DFT results

NTi2Zn MAX phase, Hf_{Ti}, substituted fraction x = 1/16 by DFT-r2SCAN → length of lattice vector a 3.019 Å, c-axis lattice parameter 13.34 Å, average nearest-neighbor distance at the 3-coordinate dopant site 2.189 Å, relative change in volume per atom 1.260 %
Cu2Se3SnTeZn (Cm, no. 8), P_{Te}, substituted fraction x = 1/4 by DFT-r2SCAN → length of lattice vector a 8.166 Å, unit-cell parameter b 8.086 Å, c-axis lattice parameter 7.072 Å, average nearest-neighbor distance at the 4-coordinate dopant site 2.319 Å, relative change in volume per atom -2.296 %
Ge3O8Ti (Pmmm, no. 47) by DFT-r2SCAN → length of lattice vector a 2.881 Å, unit-cell parameter b 6.317 Å, c-axis lattice parameter 6.336 Å
At2Sn (P63mc, no. 186) by r2SCAN+rVV10 → length of lattice vector a 4.532 Å, c-axis lattice parameter 14.45 Å, D_calc 6.959 g/cm3, mean nearest-neighbour distance 3.263 Å, average interlayer spacing 7.226 Å
AsInS4 (I-4, no. 82) by DFT-r2SCAN → length of lattice vector a 5.823 Å, c-axis lattice parameter 9.311 Å
aluminum tetraoxycarbide (Al4CO4) (Cmc21, no. 36), S_{O} (site 2 of 3), 6.25% S-doped by DFT-HSE06 → length of lattice vector a 5.814 Å, unit-cell parameter b 8.592 Å, c-axis lattice parameter 9.139 Å, average nearest-neighbor distance at the 3-coordinate dopant site 2.194 Å, relative change in volume per atom 2.310 %
Ga3In5P6Sb2 (Fmm2, no. 42), Mg_{In} (next to 4 P), substituted fraction x = 1/10 by DFT-r2SCAN → length of lattice vector a 8.301 Å, unit-cell parameter b 16.63 Å, c-axis lattice parameter 11.84 Å, average nearest-neighbor distance at the 4-coordinate dopant site 2.556 Å, relative change in volume per atom -0.104 %
CuPdSc2 (Fm-3m, no. 225) by DFT-r2SCAN → length of lattice vector a 6.537 Å
CdI2-type hafnium ditelluride, Mg_{Hf}, 25% Mg-doped by r2SCAN+rVV10 → length of lattice vector a 3.991 Å, c-axis lattice parameter 6.614 Å, average nearest-neighbor distance at the 6-coordinate dopant site 2.922 Å, relative change in volume per atom -1.303 %
CoCu3Ru3Ti5 (P4mm, no. 99) by DFT-r2SCAN → length of lattice vector a 3.131 Å, c-axis lattice parameter 17.08 Å
orthorhombic zinc germanium nitride (Pna21, no. 33), Sn_{Ge}, substituted fraction x = 1/8 by DFT-r2SCAN → length of lattice vector a 5.498 Å, unit-cell parameter b 6.461 Å, c-axis lattice parameter 5.225 Å, average nearest-neighbor distance at the 4-coordinate dopant site 2.036 Å, relative change in volume per atom 2.244 %
Pb4S4SeSn4Te3 (Cm, no. 8) by DFT-r2SCAN → length of lattice vector a 28.11 Å, unit-cell parameter b 4.333 Å, c-axis lattice parameter 7.761 Å, angle β between the conventional lattice vectors a and c 94.36 deg
titanium disulfide (TiS2), 2D sheet by DFT-r2SCAN → length of lattice vector a 3.425 Å, vertical height h between the lowest and highest atoms 2.803 Å
AlInP2 (Cm, no. 8), As_{P} (site 1 of 6), substituted fraction x = 1/18 by DFT-r2SCAN → length of lattice vector a 17.58 Å, unit-cell parameter b 4.025 Å, c-axis lattice parameter 8.053 Å, average nearest-neighbor distance at the 4-coordinate dopant site 2.578 Å, relative change in volume per atom 0.545 %
Hf2AlGe4 (P-4m2), Zr substituting for Hf, 1 in 8 by DFT-r2SCAN → length of lattice vector a 3.749 Å, c-axis lattice parameter 9.298 Å, average nearest-neighbor distance at the 10-coordinate dopant site 2.890 Å, relative change in volume per atom 0.234 %
layered lithium niobite, Na_{Li}, 25% Na-doped by DFT-r2SCAN → length of lattice vector a 2.916 Å, c-axis lattice parameter 10.69 Å, average nearest-neighbor distance at the 6-coordinate dopant site 2.307 Å, relative change in volume per atom 3.551 %
C4MoTiZr2 (R3m, no. 160), Ge_{C} (next to 3 Mo and 3 Zr), substituted fraction x = 1/16 by DFT-r2SCAN → length of lattice vector a 3.262 Å, c-axis lattice parameter 31.41 Å, relative change in volume per atom 4.202 %
SbSc2Te (P4/mmm, no. 123) by DFT-r2SCAN → length of lattice vector a 4.158 Å, c-axis lattice parameter 5.879 Å
As2Pd7Zr (I4/mmm, no. 139), Nb_{Zr}, substituted fraction x = 1/5 by DFT-r2SCAN → length of lattice vector a 4.044 Å, c-axis lattice parameter 20.11 Å, average nearest-neighbor distance at the 12-coordinate dopant site 2.800 Å, relative change in volume per atom -0.285 %
C2N4Nb3Zr3 (P4mm, no. 99) by DFT-r2SCAN → length of lattice vector a 3.196 Å, c-axis lattice parameter 13.63 Å
Rh2Te (P31m, no. 157) by DFT-r2SCAN → length of lattice vector a 6.814 Å, c-axis lattice parameter 3.740 Å
SbSc3Se2 (C2/c, no. 15), Te_{Se} (site 1 of 2), substituted fraction x = 1/12 by DFT-r2SCAN → length of lattice vector a 6.896 Å, unit-cell parameter b 11.96 Å, c-axis lattice parameter 6.889 Å, average nearest-neighbor distance at the 6-coordinate dopant site 2.942 Å, relative change in volume per atom 1.302 %
IrNb (Pmma, no. 51), Ti_{Nb} (site 2 of 2), substituted fraction x = 1/12 by DFT-r2SCAN → length of lattice vector a 13.70 Å, unit-cell parameter b 2.866 Å, c-axis lattice parameter 4.831 Å, average nearest-neighbor distance at the 12-coordinate dopant site 2.811 Å, relative change in volume per atom -0.376 %
CGaHf3 (Cmcm, no. 63) by DFT-r2SCAN → length of lattice vector a 3.363 Å, unit-cell parameter b 11.35 Å, c-axis lattice parameter 8.883 Å
Mg5SSe4 (Immm, no. 71) by DFT-HSE06 → length of lattice vector a 3.825 Å, unit-cell parameter b 5.415 Å, c-axis lattice parameter 19.14 Å, D_calc 3.933 g/cm3, mean nearest-neighbour distance 2.681 Å, shortest interatomic distance 2.629 Å
HfN4Zr3 (P4/mmm, no. 123), O_{N} (next to 6 Zr), substituted fraction x = 1/16 by DFT-r2SCAN → length of lattice vector a 3.232 Å, c-axis lattice parameter 9.149 Å, average nearest-neighbor distance at the 6-coordinate dopant site 2.353 Å, relative change in volume per atom 0.056 %
zinc-blende CdTe (F-43m), Nb substituting for Cd, 6.25% Nb by DFT-r2SCAN → length of lattice vector a 6.566 Å, average nearest-neighbor distance at the 4-coordinate dopant site 2.783 Å, relative change in volume per atom 0.362 %
Cs2PdI2Br4 (I4/mmm) by DFT-r2SCAN → length of lattice vector a 8.573 Å, c-axis lattice parameter 9.029 Å; vs experimental value: a = 8.49, c = 9.085 Å
Ca3La3Sn4 (Amm2, no. 38) by DFT-r2SCAN → length of lattice vector a 4.760 Å, unit-cell parameter b 11.69 Å, c-axis lattice parameter 11.68 Å
Cs2ZrCl4Br2 (C2/m) by DFT-HSE06 → length of lattice vector a 13.11 Å, unit-cell parameter b 7.541 Å, c-axis lattice parameter 6.394 Å, D_calc 3.462 g/cm3, mean nearest-neighbour distance 2.789 Å, angle β between the conventional lattice vectors a and c 89.35 deg
Cd2GeSe4 (I-42m, no. 121) by DFT-HSE06 → length of lattice vector a 6.185 Å, c-axis lattice parameter 10.63 Å, D_calc 5.009 g/cm3, mean nearest-neighbour distance 2.449 Å, shortest interatomic distance 2.364 Å
zinc telluride (ZnTe), Re_{Zn}, substituted fraction x = 1/16 by DFT-r2SCAN → length of lattice vector a 6.110 Å, average nearest-neighbor distance at the 4-coordinate dopant site 2.597 Å, relative change in volume per atom -0.155 %